HSEsol run on orthorhombic MnTbO3 (remark: 4f levels left out) finished: calculated electronic band gap = 2.80 eV [measured: smallest direct gap 1.7 eV (single crystal, 295 K, ellipsometry)]
r2SCAN+rVV10 run on cubic pyrochlore Re2Cd2O7 finished: longitudinal sound velocity = 5.85 km/s, transverse sound velocity v_t = 3.18 km/s, T_D = 460 K [measured: Debye temperature 458 K]
B3LYP run on tetragonal Cd3P2 finished: formation enthalpy = -0.17 eV per atom [measured: formation enthalpy -113 kJ/mol, or -0.23425 eV/atom (298 K)]
revPBE run on zircon VLuO4 finished: highest zone-centre mode frequency (LO/TO splitting included) = 916 cm⁻¹